First-principles data

Formula & Symmetry & System & Theory & Remark & Result & experiment \\
\hline
monoclinic O$_{6}$Si$_{2}$Sn & C2 & -2.25% (001) biaxial strain & DFT-PBEsol & - & volume 13.6 Å³/atom & - \\
trigonal BaNaO$_{4}$V & P3m1 & - & PBE+U & - & largest spin moment on one atom 0.000 μB & - \\
wurtzite BN & - & +1.2% (0001) biaxial strain & DFT-HSE06 & - & calculated smallest direct gap 9.746 eV & BN (hexagonal (h-BN), P63/mmc): smallest direct gap = 6.45 eV (film, doped, 300 K, photocurrent excitation spectroscopy) \\
trigonal CoNiRuSi$_{6}$ & P3m1 & (0001) plane strained biaxially by +3%, remaining dimensions unchanged & DFT-PBEsol & doubtful & energy relative to the unstrained cell 26.00 meV/atom & - \\
orthorhombic BeSeTeZn & Pmm2 & +2.4% (100) biaxial strain & GW (G₀W₀@PBE) & - & calculated band gap 2.09 eV & - \\
monoclinic Co$_{3}$Cu$_{3}$V$_{2}$ & C2/m & under uniaxial strain of -3% in the [001] direction & DFT-PBEsol & - & density of states within about 0.2 eV of the Fermi level 0.632 states/eV per atom; energy relative to the unstrained cell 4.965 meV/atom & - \\
monoclinic ordered SnS$_{0.25}$Se$_{0.25}$Te$_{0.5}$ & Pm & - & rev-vdW-DF2 & - & formation energy -0.39 eV/atom & - \\
hexagonal AlBMn$_{6}$Sb & P$\bar{6}$ & - & DFT-r2SCAN & doubtful: it includes the strain energy of another functional's geometry & formation energy -0.04 eV/atom & - \\
ScPb2NbO6 & P4/mmm & - & DFT-PBEsol & doubtful & mean electron effective mass 0.43 m_e & - \\
orthorhombic Ge$_{2}$Si$_{3}$Sn & Imm2 & under uniaxial strain of -2.4% in the [100] direction & DFT (LDA) & - & energy relative to the unstrained cell 5.847 meV/atom; uniaxial stress, positive in tension -3.538 GPa & - \\
rhombohedral ordered InGa$_{0.5}$Al$_{0.5}$O$_{3}$ & R3 & - & DFT-PBE & - & formation energy -1.91 eV/atom & - \\
rhombohedral ordered In$_{0.75}$Ga$_{0.25}$H$_{3}$ & R$\bar{3}$m & - & DFT-PBEsol & - & formation energy 0.27 eV/atom & - \\